First-principles data

Zr₄P₃N (space group Pm3̄m) was studied in PET-OMAD-S (machine-learned potential), where its volume per atom equals 16.5 Å³/atom. Within v2-sregTM, NaIn3P2S2 (space group P-4m2) is found to have a hole effective mass mh* harmonically averaged over directions of 0.392 m_0. Within r²SCAN, SrCa₅O₆ (space group C2/m) is found to have a smallest first-neighbour distance of strontium of 2.494 angstrom and a maximum first-shell bond length around strontium of 2.501 angstrom. Within HSE06, zincblende MgSe (at 1 GPa) is found to have a calculated minimum vertical band gap of 3.746 eV. In experiments on MgSe (zincblende, F-43m) at ambient pressure, the band gap is 4.0 eV. Within LDA, CuO (space group P4₂/mmc) (-1.2% axial strain in the [001] direction) is found to have a volume per atom of 10.3 Å³/atom. As measured, unstrained CuO (C2/c) has a volume of 10.13 Å³/atom (diffraction). IrCuSn₄ (space group P4/mmm) was studied in GGA-PBEsol, where its calculated band gap equals 0.00 eV. Within PET-OMAD-S (machine-learned potential), Cd2ZnSeTe2 (space group P3m1) is found to have a frequency of the lowest Γ-point optical mode (negative values denote imaginary frequencies) of 26.92 cm^-1, an isotropic average of the lattice thermal conductivity tensor at 300 K of 4.259 W/m·K, a phonon thermal conductivity perpendicular to the c-axis at 300 K of 4.566 W/m·K, a c-axis lattice thermal conductivity at 300 K of 3.645 W/m·K and an isotopically pure lattice thermal conductivity κ_pure at 300 K, averaged over x, y and z of 4.316 W/m·K. NiZnGe (space group Imma) was studied in GGA-PBEsol, where its heat of formation equals -0.14 eV per atom. NbGa (space group Cmcm) was studied in HISS, where its density of states within about 0.2 eV of the Fermi energy equals 0.176 states/eV per atom and its avg. Fermi velocity vF equals 4.931 10⁵ m/s. Within GGA-PBEsol, Fe2Bi2O7 (space group C2/m) (remark: without LO-TO splitting) is found to have a highest Γ-point phonon frequency of 677 cm^-1. ScCu2Ga3 (space group P6/mmm) was studied in PET-OMat-S (machine-learned potential), where its heat of formation equals -0.25 eV per atom. Within MACE-MPA-0 (machine-learned potential), InGa₃NP₂As (space group Pmm2) (-3% biaxial strain parallel to (001)) is found to have a frequency of the lowest Γ-point optical mode (negative values denote imaginary frequencies) of 64.88 cm^-1.